2H-molybdenum disulphide was studied in vdW-DF-C09, where its calculated widest band gap in the vicinity of the Fermi level equals 0.730 eV and its calculated highest occupied to lowest unoccupied eigenvalue gap equals 0.730 eV.
N substituting for O in Ba2ZrTiO6 [Fm-3m] (16.7% N) was studied in DFT-HSE06, where its calculated widest band gap in the vicinity of the Fermi level equals 1.499 eV, its calculated highest occupied to lowest unoccupied eigenvalue gap equals 0.000 eV, its net μ_spin per cell equals 1 Bohr magnetons and its maximum site-projected spin moment equals 0.711 Bohr magnetons. Experimentally, undoped Ba2ZrTiO6 (alloy, Pm-3m) has a band gap of 3.3 eV (diffuse reflectance).
Within DFT-HSE06, Hf4Sn12PS31 [R3m] is found to have a calculated widest band gap in the vicinity of the Fermi level of 1.119 eV, a calculated highest occupied to lowest unoccupied eigenvalue gap of 1.119 eV and a maximum site-projected spin moment of 0.312 Bohr magnetons.
Within DFT-r2SCAN, the neutral V_O defect (3-fold site) in Na₂NbSbO₆ [R3] (supercell size: 40 atoms) is found to have a calculated widest band gap in the vicinity of the Fermi level of 2.124 eV and a calculated highest occupied to lowest unoccupied eigenvalue gap of 2.124 eV.
The N_O defect in rutile germania [P4₂/mnm] (-2% biaxial strain in the (001) plane, 1/16 doping) was studied in DFT-PBE, where its calculated widest band gap in the vicinity of the Fermi level equals 0.895 eV and its calculated highest occupied to lowest unoccupied eigenvalue gap equals 0.711 eV. When undoped GeO2 (rutile, P42/mnm) is measured, the band gap is 4.68 eV (10 K, optical absorption).
Hg substituting for In (6-fold site) in InGaO3 [Cm] (1 in 6) was studied in DFT-r2SCAN, where its calculated widest band gap in the vicinity of the Fermi level equals 0.859 eV and its calculated highest occupied to lowest unoccupied eigenvalue gap equals 0.402 eV. Experiment gives undoped InGaO3 (β-Ga2O3 type, C2/m) a band gap of 3.3 eV (approximate).
α-germanium telluride was studied in DFT-r2SCAN (remark: doubtful), where its calculated widest band gap in the vicinity of the Fermi level equals 0.754 eV and its calculated highest occupied to lowest unoccupied eigenvalue gap equals 0.754 eV. When it is measured, the optical gap is 0.5 eV.
Within DFT-HSE06, the Si_B defect in a sheet of BN (boron nitride) (substituted fraction x = 1/16) (remark: doubtful) is found to have a calculated widest band gap in the vicinity of the Fermi level of 2.859 eV.
The Pb_Y defect in ScYAlN₃ [P3m1] (substituted fraction x = 1/4) was studied in DFT-HSE06 (remark: doubtful: the moment doesn't fit the electron count, so bands are partly filled on this k-mesh), where its calculated widest band gap in the vicinity of the Fermi level equals 0.424 eV, its calculated highest occupied to lowest unoccupied eigenvalue gap equals 0.000 eV, its net μ_spin per cell equals 0.748 Bohr magnetons and its maximum site-projected spin moment equals 0.137 Bohr magnetons.
The neutral V_B defect in calcite-type gallium borate (supercell size: 40 atoms) was studied in DFT (LDA), where its calculated widest band gap in the vicinity of the Fermi level equals 2.675 eV and its calculated highest occupied to lowest unoccupied eigenvalue gap equals 0.192 eV.
Within DFT (LDA), the I_Te defect in InGaSeTe [R3m] (-1.5% biaxial strain in the (0001) plane (indexed on the ordered cell), 25% I doping) is found to have a calculated widest band gap in the vicinity of the Fermi level of 0.251 eV and a calculated highest occupied to lowest unoccupied eigenvalue gap of 0.000 eV.
Within r²SCANh, TiSiN₂O [Cc] is found to have a calculated widest band gap in the vicinity of the Fermi level of 3.626 eV and a calculated highest occupied to lowest unoccupied eigenvalue gap of 3.626 eV.
Within DFT-PBEsol, NaC (sodium carbide) [I4₁/acd] is found to have a calculated widest band gap in the vicinity of the Fermi level of 3.259 eV and a calculated highest occupied to lowest unoccupied eigenvalue gap of 3.259 eV.
The neutral V_Hf defect in HfSnS₄ [P-3m1] (supercell size: 24 atoms) was studied in DFT-PBEsol (remark: doubtful: the moment doesn't fit the electron count, so bands are partly filled on this k-mesh), where its calculated widest band gap in the vicinity of the Fermi level equals 0.491 eV and its calculated highest occupied to lowest unoccupied eigenvalue gap equals 0.000 eV.
Ge₃SSeTe [P3m1] was studied in HSE06@PBE, where its calculated widest band gap in the vicinity of the Fermi level equals 0.488 eV and its calculated highest occupied to lowest unoccupied eigenvalue gap equals 0.488 eV.
Within DFT-PBE, the N_O defect in rutile (titanium dioxide) (substituted fraction x = 1/16) is found to have a calculated widest band gap in the vicinity of the Fermi level of 1.043 eV and a calculated highest occupied to lowest unoccupied eigenvalue gap of 0.618 eV. Measurements on undoped TiO2 (rutile, P42/mnm) find a band gap of 3.1 eV.
Within WC, the neutral V_K defect (next to 2 Br and 4 Cl) in ordered KBr₀.₅Cl₀.₅ [P4/mmm] (supercell size: 32 atoms) (remark: doubtful: the moment doesn't fit the electron count, so bands are partly filled on this k-mesh) is found to have a calculated widest band gap in the vicinity of the Fermi level of 5.054 eV and a calculated highest occupied to lowest unoccupied eigenvalue gap of 0.000 eV.
P substituting for O (next to 2 Al and 1 Sc) in GaScAl2O6 [Imm2] (1 in 24) was studied in DFT (LDA) (remark: doubtful), where its calculated widest band gap in the vicinity of the Fermi level equals 0.631 eV.
altaite (lead telluride) was studied in MS2, where its calculated widest band gap in the vicinity of the Fermi level equals 0.720 eV and its calculated highest occupied to lowest unoccupied eigenvalue gap equals 0.720 eV. Experimentally, it has a band gap of 0.31 eV (rock salt, 300 K).
LaYO3 [Cm] was studied in DFT-PBE, where its calculated widest band gap in the vicinity of the Fermi level equals 3.890 eV and its calculated highest occupied to lowest unoccupied eigenvalue gap equals 3.890 eV.
Within GLLB-SC, the Sc_Al defect (site 4 of 4) in GaAl₂N₃ [P3m1] (with 25% scandium) is found to have a calculated widest band gap in the vicinity of the Fermi level of 4.880 eV and a calculated highest occupied to lowest unoccupied eigenvalue gap of 4.880 eV. Measurements on GaAl2N3 (alloy, P63mc) find a band gap of 4.87 eV (film, optical transmittance and reflectance).
The neutral S_Se defect (site 3 of 4) in WMoS₂Se₂ [P3m1] (supercell size: 36 atoms) was studied in GFN1-xTB (tight binding) (remark: doubtful: it relaxed to a cell whose proportions differ from the given one's by over 8%), where its calculated widest band gap in the vicinity of the Fermi level equals 0.537 eV and its calculated highest occupied to lowest unoccupied eigenvalue gap equals 0.537 eV. When WMoS2Se2 (alloy, P63/mmc) is measured, the optical gap is 1.74 eV (nanostructure, UV-Vis absorbance).
Within PBE0@PBE, the neutral V_Ca defect in SrCaAsI [Pmm2] (supercell size: 32 atoms) is found to have a calculated widest band gap in the vicinity of the Fermi level of 2.151 eV and a calculated highest occupied to lowest unoccupied eigenvalue gap of 2.151 eV.
wurtzite gallium phosphide was studied in PBE0@PBE, where its calculated widest band gap in the vicinity of the Fermi level equals 2.681 eV and its calculated highest occupied to lowest unoccupied eigenvalue gap equals 2.681 eV. Experimentally, GaP (P63mc) has a band gap of 2.19 eV (nanostructure, film, 10 K, photoluminescence excitation).